ReTcZn intermetallic (I4mm, no. 107)
functional: r2SCAN meta-GGA
formation energy from the elements: 0.00 eV per atom

RaSeO4 (I41/a)
functional: DFT (PBEsol)
atomic volume: 16.6 Å³/atom

SrAcAlO4 (Cmcm)
functional: r2SCAN meta-GGA
atomic volume: 13.3 Å³/atom

CuBe$_{2}$BS$_{4}$ (P-42$_{1}$m, no. 113)
functional: r2SCAN meta-GGA
formation energy from the elements: -0.83 eV per atom

monoclinic NaSbS2 (C2/c), pair: Na Sb
functional: PET-MAD scaled to r²SCAN+rVV10, in a cluster expansion on structures that the potential relaxed and DFT didn't
disordering temperature T$_{dis}$ (DFT-scaled MLIP-CE): 983 K
complete disordering temperature (MLIP-based cluster expansion, scaled to DFT): 1000 K
fractional antisite occupancy at 1000 K from a cluster expansion fitted to a machine-learning interatomic potential and scaled to DFT: 41.6 %
energy of ordering from an MLFF-trained cluster expansion scaled to density functional theory: 32 meV per atom

Li$_{5}$VSi$_{2}$O$_{9}$ (P1, no. 1)
functional: r2SCAN meta-GGA
formation energy from the elements: -2.63 eV per atom

CsKTeSe2 (Cmc21)
functional: r2SCAN meta-GGA
magnetic moment: 0.00 μ_B/atom

thallium molybdate (C2/m, no. 12)
functional: HSE06 hybrid DFT
calculated smallest direct band-gap energy E$_{g}$,dir: 4.20 eV
calculated band gap in the presence of spin-orbit coupling: 3.99 eV

Zr3Nb6Ge2C7 (R-3m)
functional: r2SCAN meta-GGA
calculated density: 7.40 g cm⁻³
E$_{compound}$ − E$_{competing}$ phases: 21 meV per atom
cohesive energy of the solid: 7.23 eV per atom
N(E$_{F}$): 0.30 per eV per atom

NiGe3P4 (P-43m)
functional: HSE06 hybrid DFT
calculated energy gap: 0.40 eV

Li15Cu8Sn6 (R-3m)
functional: r²SCAN, for the best-conducting or the mean polarisation
lowest plasmon energy (best-conducting or mean polarization): 2.60 eV

Li$_{3}$AsSe$_{4}$ (I-42m, no. 121)
functional: r²SCAN, for one domain at 0 K
magnitude of the longitudinal piezoelectric coefficient d$_{33}$ along c: 0.0 pC/N

Rb2Li2ZrTe4 (C2/m)
functional: r²SCAN, of the electrons alone, at long wavelengths
refractive index (RI): 2.664
birefringence Δn: 0.732

BiI$_{2}$Cl (Immm, no. 71)
functional: r²SCAN+D4, averaged at 300 K
⟨m$_{h}$*⟩: 1.39 m0

BeS (P63mc)
functional: rev-vdW-DF2
magnetic moment: 0.00 μ_B/atom

YPd$_{3}$B$_{2}$ (yttrium palladium boride) (P6/mmm, no. 191)
functional: r2SCAN meta-GGA
minimum optical vibrational frequency: -35 cm-1
maximum zone-center phonon frequency without the nonanalytic correction: 528 cm-1

PbCdGeS$_{4}$ (I-4, no. 82)
functional: r²SCAN+rVV10
formation energy from the elements: -0.58 eV per atom

RhCdH$_{3}$ (rhodium cadmium hydride) (Pm-3m, no. 221)
functional: r2SCAN meta-GGA
formation energy from the elements: -0.01 eV per atom

O3-NaCoO2 (R-3m), temperature: 300
functional: Boltzmann equation in r²SCAN+U
Tr(κ$_{ph}$)/3 at 300 K from the phonon Boltzmann equation at the r2SCAN+U level: 40.68 W/mK
measured: thermal conductivity 37 W/(m K) (in the basal plane, 300 K)

RbCdScSe$_{3}$ (rubidium cadmium scandium selenide) (Cmcm, no. 63)
functional: r²SCAN+rVV10
minimum optical vibrational frequency: 43 cm-1
highest Γ-point phonon frequency including LO–TO splitting: 266 cm-1
total width Δω of the hyperbolic spectral ranges: 166 cm-1
wavenumber of the lowest infrared-active vibration: 46 cm-1

K$_{2}$TlAgF$_{4}$ (potassium thallium silver fluoride) (P4/mmm, no. 123)
functional: r2SCAN meta-GGA
magnetic moment: 0.00 μ_B/atom

rock-salt cesium chloride
functional: r²SCAN+rVV10
calculated energy gap: 5.43 eV
measured: CsCl (Pm-3m): band gap 8.0 eV

Ti5N3S2 (R-3m)
functional: r2SCAN meta-GGA
calculated energy gap: 0.00 eV

Bi2SeS2 (P-3m1)
functional: r²SCAN, of the electrons alone, at long wavelengths
refractive index (RI): 3.366
birefringence Δn: 1.165